Computed values

GGA-PBE run on In2AlP2As (Imm2) finished: harmonic average of the effective mass of holes over crystal directions = 0.183 mₑ
PET-OMat-S (machine-learned potential) run on marcasite FeS2 (Pnnm), +1.5% biaxial strain in the (001) plane finished: mean atomic volume = 13.9 Å^3/atom [experiment: unstrained FeS2 (Pnnm): volume 13.61 Å³/atom (diffraction)]
PBE+D3 run on ordered GaSe0.5S0.5 (P63mc), ε = +2% along [1-100], all other strain components zero finished: average electron effective mass = 0.14 mₑ
HSE06@PBE run on ordered W0.5Mo0.5SSe (P3m1), -0.5% isotropic strain within the (0001) plane finished: calculated minimum direct energy gap = 2.193 eV [experiment: W0.5Mo0.5SSe (alloy, P63/mmc): optical gap 1.74 eV (nanostructure, UV-Vis absorbance)]